First-principles data

cadmium mercury zinc sulfide CdHg$_2$ZnS$_4$ (No. 121)
functional: PET-OMAD-S (machine-learned potential)
formation energy: -0.5 eV per atom

MgZn2O3 (P-4m2)
functional: DFT-HSE06
theoretical minimum direct band gap: 2.963 eV
lab value: MgZn2O3 (alloy, P63mc): band gap 3.99 eV (film, optical transmission)

L12 FePd3 (Pm-3m)
functional: DFT-r2SCAN
magnetic moment: 1.1 Bohr magnetons per atom
lab value: saturation moment per atom 0.975 μB (Cu3Au type (L1_2))

NiNb intermetallic (No. 11)
functional: DFT-PBEsol
mean atomic volume: 14 Å³ per atom